Calculated properties

At the HSE06 level, monoclinic ordered Sn0.1Si0.3Ge0.6 (space group Cm) (at 8 GPa) shows a computed bandgap of 0.76 eV. At the HSE06+BSE level, cubic potassium hexafluoroantimonate (space group Fm-3m) shows an electron–hole binding energy of the lowest direct excitonic state of 4.523 eV, an optical gap (lowest bright exciton) of 4.441 eV and a 589 nm refractive index with excitonic contributions included of 1.357. According to r²SCAN, TiWAl (space group Cmcm) (on the lattice of VWAl) has a room-temperature resistivity of 33.5 μΩ cm. At the HSE06 level, tetragonal ordered Hf0.5Zr1.5Zn (space group P4mm) (lattice fixed to that of HfZr3Cu2) shows a computed bandgap of 0.00 eV. At the LDA level, CuAu-ordered Ga0.5Al0.5N shows a V/N of 10.7 Å³/atom. At the BEEF-vdW level, rhombohedral In3Sc4N7 (space group R3m) (-4.5% [0001] uniaxial strain, lateral dimensions fixed) shows a ΔE vs. the undeformed cell of 28.74 meV/atom and a σ (uniaxial, tension positive) of -16.79 GPa. According to r2SCAN+D3(BJ)-ATM, tetragonal Sn2CdCaP4 (space group I-4) (remark: doubtful) has a low-frequency dielectric constant of 12.0. As measured, BaZnOS (Cmcm) has a volume of 19.47 Å³/atom (240 K, diffraction). According to r2SCAN+rVV10, BaZnOS (space group P3m1) has a V/N of 21.1 Å³/atom. At the r2SCAN+D3(BJ) level, triclinic ordered AuSeBr0.25Cl0.75 (space group P1) shows a V/N of 26.6 Å³/atom. At the PBEsol level, tetragonal GaCu2Mg (space group P4/mmm) shows a DOS within ~0.2 eV of E_F of 0.271 states/eV per atom, an avg. Fermi velocity v_F of 10.74 10⁵ m/s, a Voigt–Reuss–Hill shear modulus of 37.43 GPa, a Young's modulus (Voigt–Reuss–Hill average) of 99.64 GPa, a second-order elastic constant C11 of 169.5 GPa and a second-order elastic constant C12 of 38.13 GPa. According to MACE-MPA-0 (machine-learned potential), hexagonal HfScN2 (space group P63/mmc) has a lowest optical phonon frequency at Γ (imaginary shown as negative) of 72.50 cm-1. According to rev-vdW-DF2, BaZnO2 (space group Cmcm) (remark: doubtful: it includes the strain energy of another functional's geometry) has a formation energy of -2.24 eV per atom. At the r²SCAN level, tetragonal TaZrScO6 (space group P42nm) ((001) biaxial strain, ε = -1.2%) shows a lowest optical phonon frequency at Γ (imaginary shown as negative) of 65.32 cm-1. According to HSE06, trigonal PbCd5Se4Te2 (space group P3m1) has a computed bandgap of 1.22 eV. At the HISS level, Cu4AlGaS6 (space group Cm) shows a DOS within ~0.4 eV of E_F of 0.349 states/eV per atom. According to DSH, monoclinic Sn2CdI6 (space group C2/m) has a computed bandgap of 2.65 eV. At the PBEsol level, monoclinic AgNiPt8 (space group P2/m) shows a computed bandgap of 0.00 eV. At the evGW0@r2SCAN level, orthorhombic GaIn2SbAs2 (space group Imm2) shows a computed minimum vertical band gap of 0.544 eV. According to HSE06, ZnHfO3 (space group R3c) has a computed bandgap of 5.34 eV. At the N12 level, tetragonal TiZnCu2S4 (space group I-42m) shows a Debye temperature from elastic constants of 305.2 K. According to PBEsol, orthorhombic WTa2Si6 (space group C222) has a Debye temperature from elastic constants of 555.2 K. At the HISS level, orthorhombic PtV (space group Cmmm) shows a lowest optical phonon frequency at Γ (imaginary shown as negative) of 16.48 cm-1. At the r²SCAN level, tetragonal MoZrN (space group P4/nmm) (at 8 GPa) (remark: without LO-TO splitting) shows a highest optical phonon frequency at Γ of 581 cm-1. According to PBEsol, triclinic Bi3AgS6 (space group P-1) has a V/N of 23.9 Å³/atom. According to PET-OMat-S (machine-learned potential), trigonal LaCsSe2 (space group P-3m1) has a formation energy of -1.77 eV per atom. According to PBEsol, LaAuZnP2 (space group P3m1) (on the lattice of LaAuZnAs2) has a DOS within ~0.2 eV of E_F of 0.058 states/eV per atom. At the vdW-DF3-opt1 level, cubic AgZn4Y (space group F-43m) (lattice fixed to that of YPd4Ag) shows a DOS within ~0.2 eV of E_F of 0.515 states/eV per atom. According to PBEsol, triclinic SnCdNa2Se3S (space group P1) has a conduction-band effective mass of 0.23 m_e. At the PET-OMat-S (machine-learned potential) level, rhombohedral HfGeS2 (space group R-3m) (remark: without LO-TO splitting) shows a highest optical phonon frequency at Γ of 347 cm-1. At the r2SCAN+SOC level, orthorhombic MoWTa (space group Amm2) shows a computed bandgap of 0.00 eV. At the SCAN+rVV10 level, Sr2HgO3 (space group R-3m) shows a hole effective mass m_h* harmonically averaged over directions of 1.287 m_e. According to MACE-MPA-0+D3(BJ) (machine-learned potential), Ba2AlTaO6 (space group Fm-3m) has a v_L (polycrystal) of 6.367 km/s, a transverse acoustic velocity v_T in polycrystalline form of 3.670 km/s and a Debye temperature from elastic constants of 518.8 K.